DFT results

potassium sodium rhodium oxide K6Na3Rh2O9 [#2] by DFT-r2SCAN → total magnetic moment per atom 0.00 μB/atom
NaLiGeF6 [P321] by r2SCANh → total magnetic moment per atom 0.00 μB/atom
Tm3Rh2In4 [P-6] by DFT-PBE (remark: 4f moments left out) → total magnetic moment per atom 0.00 μB/atom
Re-Ni compound ReNi [#51] by DFT-PBE → total magnetic moment per atom 0.00 μB/atom
Rb-Au-Hg-Pb compound Rb3AuHg2Pb2 [#12] by r2SCAN+rVV10 → total magnetic moment per atom 0.00 μB/atom
niobium phosphide Nb2P5 [#12] by DFT-r2SCAN → total magnetic moment per atom 0.00 μB/atom
cesium platinum iridium oxide Cs2PtIrO4 [#12] by DFT-r2SCAN (remark: the magnetic order is undecided) → total magnetic moment per atom 0.05 μB/atom
manganese antimonide Mn3Sb2 [#132] by r2SCAN+rVV10 → total magnetic moment per atom 0.00 μB/atom
B1 Ba1 Bi1 O4 [#11] by DFT-r2SCAN → total magnetic moment per atom 0.00 μB/atom
CsAlTeS [Immm] by r2SCAN+rVV10 → total magnetic moment per atom 0.00 μB/atom
orthorhombic LaTaO4 by DFT-PBEsol → total magnetic moment per atom 0.00 μB/atom
potassium copper molybdenum sulfide KCuMoS4 [#125] by DFT-r2SCAN → total magnetic moment per atom 0.00 μB/atom
cesium calcium bromide Cs2CaBr4 [#139] by r2SCAN+rVV10 → total magnetic moment per atom 0.00 μB/atom
NaIO4 [Pbcn] by DFT-r2SCAN → total magnetic moment per atom 0.00 μB/atom
manganese iron silicide MnFe4Si3 [#63] by DFT-r2SCAN (remark: the magnetic order is undecided) → total magnetic moment per atom 0.00 μB/atom [expt.: MnFe4Si3 (alloy, P63/mcm): saturation moment per atom = 0.9523 μB (20 K, vibrating-sample magnetometry)]
C8P2O5 [R32] by r2SCAN+rVV10 → total magnetic moment per atom 0.00 μB/atom